{"compound": "CaHBO3", "space_group": "P21/c", "system": "+1% biaxial strain in the (001) plane", "experimental value": "CaHBO3 (P21/c): a = 3.567 Å (X-ray diffraction, on the paper's own axes)", "method": "PBE", "a-axis lattice constant [Å]": 3.631, "lattice parameter b [Å]": 9.694, "unit-cell parameter c [Å]": 8.095, "mass density [g cm⁻³]": 2.504, "average nearest-neighbour interatomic distance [Å]": 1.423, "shortest Ca nearest-neighbour distance [Å]": 2.359}
{"compound": "cubic Sr2MgMoO6", "system": "external pressure of 7.5 GPa", "method": "PBE", "a-axis lattice constant [Å]": 7.837, "mass density [g cm⁻³]": 5.403, "average nearest-neighbour interatomic distance [Å]": 2.091, "average nearest-neighbor distance at the 6-coordinate Mg site [Å]": 2.010}
{"compound": "ScAl3N4", "space_group": "Cm", "method": "r2SCAN", "a-axis lattice constant [Å]": 20.94, "lattice parameter b [Å]": 3.203, "unit-cell parameter c [Å]": 5.608, "mass density [g cm⁻³]": 3.331, "average nearest-neighbour interatomic distance [Å]": 1.906, "angle β between the conventional lattice vectors a and c [°]": 105.3}
{"compound": "ordered W0.75Mo0.25O3", "space_group": "P4mm, No. 99", "system": "-1.5% equibiaxial strain in (001)", "method": "PBEsol", "a-axis lattice constant [Å]": 5.241, "unit-cell parameter c [Å]": 7.997, "mass density [g cm⁻³]": 6.346, "average nearest-neighbour interatomic distance [Å]": 1.811, "shortest Mo nearest-neighbour distance [Å]": 1.724, "first-shell Mo bond distance (max.) [Å]": 1.873}
{"compound": "BiCu3S3", "space_group": "R-3", "system": "+1.6% biaxial strain in the (0001) plane", "experimental value": "unstrained BiCu3S3 (wittichenite, P212121): density 6.19 g/cm³", "method": "PBEsol", "a-axis lattice constant [Å]": 6.777, "unit-cell parameter c [Å]": 19.41, "mass density [g cm⁻³]": 6.399, "average nearest-neighbour interatomic distance [Å]": 2.403, "shortest Bi nearest-neighbour distance [Å]": 2.842, "first-shell Bi bond distance (max.) [Å]": 2.843}
{"compound": "tetragonal BaTiO3", "system": "+2% equibiaxial strain in (110)", "experimental value": "unstrained BaTiO3 (P4mm): a = 3.996, c = 4.029 Å (powder XRD); unstrained BaTiO3 (perovskite, P4mm): density 6 g/cm³ (approximate)", "method": "PBEsol", "a-axis lattice constant [Å]": 3.990, "unit-cell parameter c [Å]": 4.129, "mass density [g cm⁻³]": 5.895, "average nearest-neighbour interatomic distance [Å]": 2.089, "shortest Ba nearest-neighbour distance [Å]": 2.784, "first-shell Ba bond distance (max.) [Å]": 2.942}
{"compound": "ordered Mg0.25Hg0.25Zn0.5S", "space_group": "P3m1, No. 156", "method": "PBE", "a-axis lattice constant [Å]": 3.976, "unit-cell parameter c [Å]": 13.15, "mass density [g cm⁻³]": 4.464, "average nearest-neighbour interatomic distance [Å]": 2.411}
{"compound": "WS2", "space_group": "P63/mmc", "system": "at 1 GPa", "experimental value": "WS2 (hexagonal, P63/mmc) at ambient pressure: density 7.5 g/cm³ (298 K); WS2 (tungstenite, P63/mmc) at ambient pressure: a = 3.18 Å", "method": "PBE+D3(BJ)", "a-axis lattice constant [Å]": 3.145, "unit-cell parameter c [Å]": 11.98, "mass density [g cm⁻³]": 8.022, "average nearest-neighbour interatomic distance [Å]": 2.404, "shortest W nearest-neighbour distance [Å]": 2.404, "first-shell W bond distance (max.) [Å]": 2.404}
{"compound": "YCI", "system": "sheet", "method": "LDA", "a-axis lattice constant [Å]": 3.809, "lattice parameter b [Å]": 7.117, "average nearest-neighbour interatomic distance [Å]": 2.224, "separation of the outermost nuclei along the surface normal [Å]": 6.859, "shortest C nearest-neighbour distance [Å]": 1.318, "first-shell C bond distance (max.) [Å]": 1.318}
{"compound": "CsFe2SiAs", "space_group": "I4mm", "method": "PBEsol", "a-axis lattice constant [Å]": 3.668, "unit-cell parameter c [Å]": 15.45, "mass density [g cm⁻³]": 5.553, "average nearest-neighbour interatomic distance [Å]": 2.543, "shortest Cs nearest-neighbour distance [Å]": 3.557, "first-shell Cs bond distance (max.) [Å]": 3.668}
{"compound": "WMo2Si6", "space_group": "C222, No. 21", "system": "-3% equibiaxial strain in (001)", "method": "PBE", "a-axis lattice constant [Å]": 4.482, "lattice parameter b [Å]": 7.756, "unit-cell parameter c [Å]": 6.757, "mass density [g cm⁻³]": 7.695, "average nearest-neighbour interatomic distance [Å]": 2.558, "shortest Mo nearest-neighbour distance [Å]": 2.575}
{"compound": "YHfZr3AlN2", "space_group": "P3m1, No. 156", "system": "external pressure of 15 GPa", "method": "PBEsol", "a-axis lattice constant [Å]": 3.135, "unit-cell parameter c [Å]": 14.77, "mass density [g cm⁻³]": 7.875, "average nearest-neighbour interatomic distance [Å]": 2.396, "shortest N nearest-neighbour distance [Å]": 2.172, "first-shell N bond distance (max.) [Å]": 2.228}